First-principles data

Q: What does r2SCAN give for O4 Sb1 V1 (Cmc2_1)?
A: The density is 5.092 g/cm³, the avg. NN distance rNN is 1.839 angstrom, the unit cell dimension a is 3.776 angstrom, the b lattice parameter is 14.10 angstrom, the unit-cell edge length c is 5.799 angstrom and the average distance from the V site to its 6 nearest neighbors is 1.943 angstrom.
Experimentally, O4 Sb1 V1 (P42/mnm) has a density of 5980 kg/m³.

Task: estimate the optB86b-vdW result for Hf2Zr2NbN5 (R-3m) (remark: doubtful).
Answer: density of states within about 0.2 eV of the Fermi energy 0.377 states/eV per atom

Q: What does GLLB-SC give for gamma-InSe (R3m) (+2.4% biaxial strain in the (10-10) plane)?
A: The calculated Eg^dir is 1.185 eV.
In experiments on unstrained InSe (rhombohedral, R3m), the smallest direct gap is 1.35 eV.

Q: What does SevenNet-l3i5 (machine-learned potential) give for L10 PtMn (remark: doubtful: it relaxed to a cell whose proportions differ from the given one's by over 8%)?
A: The volume is 15.2 Å3/atom.
Experimentally, it has a volume of 14.66 Å³/atom (diffraction).

Task: estimate the SG4 result for B2 Ta3 (P4/mbm) (-4.5% biaxial strain in (110), no Poisson relaxation).
Answer: calculated band gap Eg 0.00 eV

Q: What does vdW-DF-cx give for Ni (Fm-3m) (-0.75% uniaxial strain along [111])?
A: The volume is 10.5 Å3/atom.
Experiment gives unstrained Ni (Fm-3m) a volume of 10.94 Å³/atom (diffraction).

Task: estimate the HSE06 result for Ge1 V7 (Pm-3).
Answer: bulk modulus B 207 GPa

Q: What does MEAM (force field) give for Pt5Ni7 (Pmmm)?
A: The θD from the mean sound velocity is 322.2 K.

Q: What does AM05+SOC give for Fe5 Pd3 Pt2 (P2/m)?
A: The density of states within about 0.2 eV of the Fermi energy is 0.672 states/eV per atom, the largest on-site spin moment is 2.881 Bohr magnetons and the magnitude of the largest atomic orbital magnetic moment is 0.069 Bohr magnetons.

Task: estimate the PBEsol result for Pd6 Sc1 Te1 (P4/mmm).
Answer: density of states within about 0.2 eV of the Fermi energy 0.572 states/eV per atom, Hill shear modulus 58.38 GPa, Young's modulus (Voigt–Reuss–Hill average) 156.8 GPa, elastic stiffness coefficient c11 229.3 GPa, elastic stiffness coefficient c12 136.6 GPa and elastic stiffness coefficient c13 137.0 GPa

Task: estimate the HSE06 result for Ag4 Al3 Ca2 Mg1 (P-4m2).
Answer: volume 21.8 Å3/atom

Task: estimate the PBEsol result for LaPtGe2 (Cmcm) (+3.6% uniaxial strain along [010]).
Answer: density of states within about 0.2 eV of the Fermi energy 0.360 states/eV per atom, energy relative to the unstrained structure 8.554 meV atom⁻¹ and σ_uniaxial (tensile > 0) 3.594 GPa